Q: What does MACE-MPA-0 (machine-learned potential) give for Ca₂O₆ReTi (space group Fm3̄m, no. 225) (remark: without LO-TO splitting)?
A: The top zone-centre optical mode is 811 cm^-1.

Q: What does r2SCAN give for rhombohedral Al₄C₃?
A: The calculated VBM–CBM gap is 1.69 eV.
In experiments on it, the band gap is 2.3 eV (single crystal, optical absorption).